DFT results

Within PBE, LiMnPO₄ (lithium manganese(II) phosphate) (space group I4̄, #82) is found to have a max. atomic spin moment ms of 4.551 μB and a structural energy difference relative to the Pnma form of 33.17 meV/atom. Experiment gives LiMnPO4 (olivine, Pnma) an ordered moment of 5.2 μB (for Mn, neutron diffraction).
Within Stillinger-Weber (force field), a two-dimensional crystal of MoWS₂Se₂ (+2.25% biaxial strain in its plane) is found to have an E_strain of 12.86 meV/atom and an avg. in-plane σ2D (tension > 0) of 2.917 N/m.
ZnMgO₂ (space group P3m1, #156) was studied in rigid-ion Morse (force field), where its Hill shear modulus equals 34.35 GPa, its Hill Young's modulus EH equals 94.91 GPa and its structural energy difference relative to the Pmn21 form equals 0.81 meV/atom.
Within PBEsol, TaBaTe₃ (space group P6₃/mmc, #194) (at 1.5 GPa) is found to have an electronic density of states near the Fermi level (within about 0.2 eV) of 0.427 states/eV per atom.
Within PBE, CrLaO₂S (space group P4/mmm, #123) (remark: not the ground state; doubtful) is found to have a max. atomic spin moment ms of 2.277 μB.
Within PBEsol, SnZn₄Se₅ (space group I4/mmm, #139) is found to have a formation enthalpy of -0.4 eV per atom.
Ga₄Cu₄NiIr (space group P4mm, #99) was studied in PBEsol (remark: doubtful: the k-mesh, or the interpolation on it, may be too coarse), where its electronic density of states near the Fermi level (within about 0.2 eV) equals 0.426 states/eV per atom.
FeSi-type osmium monosilicide (space group P2₁3, #198) was studied in HSE06, where its calculated energy band gap equals 1.2 eV. Experimentally, OsSi (P213) has a band gap of 0.34 eV (cubic).
Within PBEsol, VTaC₂ (space group R3̄m, #166) is found to have an electronic density of states near the Fermi level (within about 0.2 eV) of 0.402 states/eV per atom, an average Fermi velocity of 4.979 10⁵ m/s, a Hill shear modulus of 231.2 GPa, a Hill Young's modulus EH of 561.2 GPa, a single-crystal elastic constant C11 of 622.8 GPa and a single-crystal elastic constant C12 of 172.2 GPa.
Within r²SCAN, Hf₅Te₄ (space group I4/m, #87) is found to have a crystal density of 10.74 g/cc, an average nearest-neighbor distance ⟨dNN⟩ of 2.923 Å, an a-axis lattice constant of 10.70 Å, a c of 3.787 Å and a d_avg (Hf site to first-shell neighbours) of 3.007 Å.
CuNaS (space group P4/nmm, #129) was studied in LDA, where its K0 equals 62 GPa.
Within r²SCAN, ZnCdSSe (space group P3m1, #156) is found to have an average electron effective mass of 0.14 m_0.
RuCoNa₂O₄ (space group C2/m, #12) was studied in HSE06, where its max. atomic spin moment ms equals 2.669 μB.
HfPtS4 (space group P2/m) was studied in PBE+D3(BJ), where its frequency of the lowest Γ-point optical mode (negative values denote imaginary frequencies) equals -82.01 cm-1.
Sn₃Cu₅ (space group P6̄m2, #187) was studied in PBE, where its V/N equals 17 Å³ per atom.
zinc-blende copper monochloride (space group F4̄3m, #216) (+1.5% biaxial strain in the (110) plane) was studied in GFN1-xTB (tight binding), where its V/N equals 21 Å³ per atom. Experimentally, unstrained CuCl (F-43m) has a volume of 19.90 Å³/atom (diffraction).
A two-dimensional crystal of InS (indium(II) sulfide) was studied in HSE06@PBE, where its calculated energy band gap equals 2.5 eV.
Within HSE06, TiSnBa₂O₆ (space group Pmm2, #25) is found to have a calculated Eg^dir of 3.676 eV.
Within Tersoff (force field), GeSi₃ (space group Cm, #8) (+1.5% uniaxial strain along [100]) is found to have a V/N of 21 Å³ per atom.
SiGe (space group R3̄m, #166) (-1% biaxial strain in the (11-20) plane) was studied in PBEsol, where its E_strain equals 2.585 meV/atom and its direction-averaged in-plane stress σip (positive for tension) equals -1.883 GPa.
Within LDA, MnLi₂O₂ (space group P3̄m1, #164) is found to have a max. atomic spin moment ms of 4.286 μB.
Within PBEsol, Nb₃HfSi₃Ge (space group Pm, #6) (+0.5% uniaxial strain along [010]) is found to have a calculated energy band gap of 0.0 eV.
hexagonal boron nitride (-1% uniaxial strain along [1-100]) was studied in rev-vdW-DF2, where its average transverse strain equals 0.085 %.
Within HSE06, BiSb₃S₂Te₄ (space group R3m, #160) (+1.2% biaxial strain in the (001) plane) (remark: doubtful: the gap is so narrow that the bands may be crossed or inverted) is found to have a calculated Eg^dir of 0.027 eV.
Sr3Hf2TiO9 (space group P4/mmm) was studied in SCAN, where its calculated energy band gap equals 2.3 eV.
Within HSEsol, CdMnSSe (space group Cm) (+2.4% shear strain between [010] and [001]) is found to have a max. atomic spin moment ms of 4.400 μB.
SnGe₂Si₃N₈ (space group Pm, #6) was studied in r²SCAN, where its average electron effective mass equals 0.36 m_0.
3R-MoS2 (space group R3m) (+0.75% biaxial strain in the (0001) plane) was studied in MACE-MPA-0+D3(BJ) (machine-learned potential), where its V/N equals 18 Å³ per atom. In the lab, unstrained MoS2 (R3m) shows a volume of 17.73 Å³/atom (diffraction).
Co₆NbTi (space group P4/mmm, #123) (+2% uniaxial strain along [001]) was studied in SCAN, where its electronic density of states near the Fermi level (within about 0.2 eV) equals 0.689 states/eV per atom.
PbBi₂Ba (space group P4/mmm, #123) was studied in r²SCAN+rVV10, where its K0 equals 42 GPa.
VS2 (space group P-3m1) was studied in LDA, where its electronic density of states near the Fermi level (within about 0.2 eV) equals 0.681 states/eV per atom and its average Fermi velocity equals 3.444 10⁵ m/s.
Within PET-MAD-S 1.6 (machine-learned potential), Zn₃SiTe (space group Pmmm, #47) (remark: doubtful: it relaxed to a cell whose proportions differ from the given one's by over 8%) is found to have a frequency of the lowest Γ-point optical mode (negative values denote imaginary frequencies) of -119.7 cm-1.